Calculations on the Ca<sub>7</sub>GeTa<sub>12</sub>O<sub>38</sub> (10-10) surface (R3, rhombohedral) with r²SCAN yield a surface energy of 0.94 J/m2.
Calculations on V<sub>5</sub>Si<sub>3</sub>N (P6<sub>3</sub>/mcm, hexagonal) with r²SCAN yield a shear modulus of 140 GPa and a Young's modulus of 346 GPa.
In the lab, TlNbB2O6 (Pna21) shows a volume of 13.69 Å³/atom (diffraction). With r²SCAN, we obtain for TlNbB2O6 (Pna21) a volume of 13.7 Å³/atom.
Calculations on TiNbN<sub>2</sub> (P4/mmm, tetragonal) with RPA on RPBE's orbitals, for r2SCAN+rVV10's lowest face yield a surface energy by the RPA of 1.62 J/m².
Calculations on Ti<sub>2</sub>V<sub>2</sub>C<sub>3</sub> (C2/m, monoclinic) with PBEsol yield a density of 5.25 g/cm³, an energy above competing phases of -11 meV/atom and a states at Fermi level of 0.39 per eV per atom.
Calculations on TaNb (Pm-3m) with r²SCAN yield a formation energy of 0.01 eV/atom.
With r2SCAN+rVV10, we obtain for CaCd<sub>3</sub>S<sub>4</sub> (P-43m, cubic) a shear modulus of 11 GPa and a Young's modulus of 31 GPa.
In experiments on Nb3Sn (Pm-3n), the density is 8.92 g/cm³ (Cr3Si type, from X-ray cell, X-ray density). With r²SCAN, we obtain for A15 niobium-tin a density of 8.84 g/cm³, an energy above competing phases of -69 meV/atom, a cohesive energy of 5.87 eV/atom and a states at Fermi level of 1.38 per eV per atom.
With r²SCAN, we obtain for cubic CaAuBi a shear modulus of 28 GPa and a Young's modulus of 71 GPa.
With an estimate of the branch point (r2SCAN), we obtain for Zn<sub>3</sub>TeS<sub>2</sub> (Cc, monoclinic) a height of the branch point above the valence-band top of 1.06 eV.
With r2SCANh, we obtain for Zn<sub>16</sub>Si<sub>7</sub>CO<sub>32</sub> (Cm, monoclinic) a density of 4.33 g/cm³ and an energy above competing phases of 34 meV/atom.
Calculations on orthorhombic manganese germanium nitride with r²SCAN yield a volume of 11.8 Å³/atom.
Calculations on the Er<sub>3</sub>CuGe<sub>3</sub> (20-1) surface (C2/m, monoclinic) with r²SCAN yield a surface energy of 1.01 J/m2.
Calculations on a neutral v<sub>C</sub> center in ThHfNb<sub>2</sub>C<sub>4</sub> (P2/m, monoclinic) with r²SCAN yield a change of the net moment by a vacancy of 0.00 μB.
Calculations on the (101) surface of HfMoAl (Cmcm) with r²SCAN yield a surface energy of 2.31 J/m2.
Calculations on TaO(AsO<sub>4</sub>) (Pnma, orthorhombic) with r²SCAN yield a shear modulus of 44 GPa and a Young's modulus of 118 GPa.